r²SCAN gives Cd substituting for Tl in Tl2ZrBr6 (C2/m) (1 in 8) a lattice parameter a of 12.96 Å, a unit cell dimension b of 7.494 Å, a lattice parameter c of 7.662 Å, an average nearest-neighbor distance at the 5-coordinate dopant site of 3.107 Å and a per-atom volume change ΔV/V0 of 0.015 %. HSE06+D3 predicts that LiH2N (C2/c) has a lattice parameter a of 3.392 Å, a lattice parameter c of 3.707 Å, a ρ of 1.190 g/cm^3, a mean NN distance of 1.278 Å, a β angle of the conventional unit cell of 97.26 deg and an average layer-to-layer distance of 5.137 Å. In the lab, LiH2N (tetragonal, I-4) shows a density of 1.178 g/cm³. r²SCAN gives RhV₈ (I4/mmm) a lattice parameter a of 8.916 Å and a lattice parameter c of 2.988 Å. r²SCAN predicts that substitutional Sb on the S site (SbS) in TiCu₂Ag₂S₄ (I-42m) (1/16 substitution) has a lattice parameter a of 5.547 Å, a lattice parameter c of 11.81 Å, an average nearest-neighbor distance at the 5-coordinate dopant site of 2.647 Å and a per-atom volume change ΔV/V0 of 1.732 %. GGA-PBEsol gives TiMnGe (Ima2) a lattice parameter a of 7.140 Å, a unit cell dimension b of 10.92 Å and a lattice parameter c of 6.326 Å. r²SCAN gives Nb₂TaCN₂ (P3m1) a lattice parameter a of 3.004 Å and a lattice parameter c of 16.57 Å. r²SCAN gives La3Fe2N3P2 (I4/mmm) a lattice parameter a of 3.793 Å, a lattice parameter c of 21.26 Å, a ρ of 6.868 g/cm^3, a mean NN distance of 2.171 Å and a closest atom–atom distance of 1.722 Å. r²SCAN predicts that substitutional S on the N site (SN) (next to 6 Y) in LuYN₂ (P-3m1) (16.7% S doping) has a lattice parameter a of 3.458 Å, a lattice parameter c of 17.34 Å, an average nearest-neighbor distance at the 6-coordinate dopant site of 2.747 Å and a per-atom volume change ΔV/V0 of 6.630 %. r²SCAN gives B-Nb₂O₅ a lattice parameter a of 12.79 Å, a unit cell dimension b of 4.893 Å, a lattice parameter c of 5.578 Å and a β angle of the conventional unit cell of 104.6 deg. In the lab, Nb2O5 (C2/c) shows a = 12.73 Å (crystal structure determination, on the paper's own axes). r²SCAN predicts that Mo₃Ta (P-1) has a lattice parameter a of 3.186 Å, a unit cell dimension b of 4.492 Å and a lattice parameter c of 9.429 Å. r²SCAN gives substitutional Te on the Se site (TeSe) (site 3 of 5) in ordered Cd₀.₆Hg₀.₄Se (Cm) (1/15 substitution) a lattice parameter a of 14.48 Å, a unit cell dimension b of 4.375 Å, a lattice parameter c of 10.70 Å, an average nearest-neighbor distance at the 4-coordinate dopant site of 2.807 Å and a per-atom volume change ΔV/V0 of 1.330 %. r²SCAN gives TlCs₂Cl₅ (I4mm) a lattice parameter a of 7.781 Å and a lattice parameter c of 9.827 Å.